With GGA-PBEsol, we obtain for WMo (P2/m) (+2% biaxial strain in the (001) plane) a longest Mo–neighbour distance in the first coordination sphere of 2.778 Å and a strain perpendicular to the (001) plane of -1.657 %.
With PBE+U, we obtain for Cr₂CdO₅ (Cmcm) a V/N of 12 Å³/atom.
Calculations on Ga₃In₂PSb₄ (R3m) (-1% biaxial strain in the (10-10) plane) with GGA-PBE (remark: doubtful: the k-mesh, or the interpolation on it, may be too coarse) yield a DOS within ~0.2 eV of EF of 0.084 states/eV per atom.
With r2SCAN+D3(BJ), we obtain for BiCuSeCl₂ (Cmcm) (on the lattice of CuBiSCl2) a mean nearest-neighbour distance of 2.580 Å and a mean bond length between the Se site and its 2 nearest neighbours of 2.283 Å.
With PET-OMAD-S (machine-learned potential), we obtain for cooperite (platinous sulfide) (+5.4% shear strain between [110] and [001]) an energy relative to the unstrained structure of 3.857 meV per atom and a shearing stress of 1.135 GPa.
Calculations on CdSn₃O₄ (C2/m) (+3.6% biaxial strain in the (001) plane) with HSE06@PBE yield a theoretical min. direct gap of 1.952 eV.
Calculations on AlGa₂LuO₆ (R3) with MS2 yield a theoretical Eg of 3.7 eV.
Calculations on Pd₃CoGeSi₃ (Pm) (+2% biaxial strain in the (001) plane, other dimensions held) with GGA-PBE yield a theoretical Eg of 0.0 eV.
With GGA-PBE, we obtain for a sheet of ordered TiS₁.₅Se₀.₅ (-2% uniaxial strain along a shortest lattice vector) an energy relative to the unstrained structure of 3.407 meV per atom and a uniaxial membrane stress (negative in compression) of -1.533 N/m.
With rVV10, we obtain for WIn₈SSe₆ (P3m1) a V/N of 29 Å³/atom.
Experiment gives BN (hexagonal (h-BN), P63/mmc) a smallest direct gap of 6.45 eV (film, doped, 300 K, photocurrent excitation spectroscopy). Calculations on w-boron nitride (-1.5% uniaxial strain along [0001]) with non-SCC DFTB (tight binding) yield a theoretical min. direct gap of 8.696 eV.
With GW (G₀W₀@PBE), we obtain for Al4Se3S (P3m1) a theoretical min. direct gap of 3.313 eV.
Calculations on MoTiZr₂Se₈ (P2/m) (-4.5% uniaxial strain along [010]) with vdW-DF-cx yield a theoretical Eg of 0.0 eV.
With r²SCAN, we obtain for ordered Ge₀.₃₁₂₅Si₀.₆₈₇₅ (Pm) an a-axis length of 6.711 Å, a unit-cell parameter b of 3.878 Å, a lattice constant c of 12.82 Å, a theoretical density of 3.345 g/cc, a mean nearest-neighbour distance of 2.367 Å and an interaxial angle β in the conventional cell of 90.01 deg.
With r²SCAN, we obtain for Al₃Zr₄ (P6/mmm) (+2.4% biaxial strain in the (0001) plane, other dimensions held) a mean nearest-neighbour distance of 2.828 Å, a minimum first-shell coordination distance d_min of Zr of 2.586 Å and a longest Zr–neighbour distance in the first coordination sphere of 3.466 Å.
With HSE06@PBE, we obtain for Ge₂HfSiN₄O₂ (P1) (+1% uniaxial strain along [010]) a theoretical Eg of 4.2 eV.